First-principles data

- AlLa2Ge (space group C2, no. 5): GGA-PBEsol theoretical band gap 0.00 eV
- Au2PtBa3Sb3 (space group R32, no. 155): HSE03 theoretical band gap 0.00 eV
- Ca2SnTe3 (space group C2/m): DD-RSH-CAM theoretical band gap 1.59 eV
- rhombohedral TaBiBa2O6, +2% biaxial strain in (10-10), no Poisson relaxation: GGA-PBEsol (remark: doubtful: the cells may differ in a second way, such as a distortion that only some of them made, so their differences needn't come from the stated change) theoretical band gap 2.46 eV [lab value: TaBiBa2O6 (R-3): band gap = 3.2 eV (film, 40 nm, optical absorption)]
- CdSr2O3 (space group Imm2, no. 44), under biaxial strain of +1.6% in the (001) plane: DSH theoretical band gap 3.79 eV
- Sn9C (space group R3m, no. 160): HSE06 theoretical band gap 0.00 eV
- AlKS2 (space group I-42d, no. 122): r²SCAN theoretical band gap 4.41 eV
- NiNbHf (space group P4/nmm, no. 129): r²SCAN theoretical band gap 0.00 eV
- HfRb2Br6 (space group Fm-3m, no. 225): mBEEF theoretical band gap 3.75 eV
- PtO2F (space group C2221, no. 20): TM theoretical band gap 0.00 eV
- SiSn (space group P-4m2): optPBE-vdW theoretical band gap 0.00 eV
- Mo2ZrC (space group Cmmm, no. 65): HSEsol theoretical band gap 0.00 eV
- NiB (space group Cmcm), +6.75% shear strain between [100] and [010]: HSE06 theoretical band gap 0.00 eV [lab value: unstrained NiB (Cmcm): band gap = 0 eV (metallic, no gap)]
- Ni2GeO6 (space group C2/m, no. 12): GW (G0W0 from HSE06) theoretical band gap 3.31 eV
- Cd6Te5Se (space group Cm, no. 8), under biaxial strain of +1.5% in the (010) plane: rev-vdW-DF2 theoretical band gap 0.22 eV
- Zn2Pt2LaCa (space group P-3m1, no. 164): PBEsol+U theoretical band gap 0.00 eV